At the revTPSS level, PbCl2-type barium diiodide shows a mean atomic volume of 42.4 Å³/atom. Experiment gives BaI2 (Pnma) a volume of 42.18 Å³/atom (diffraction).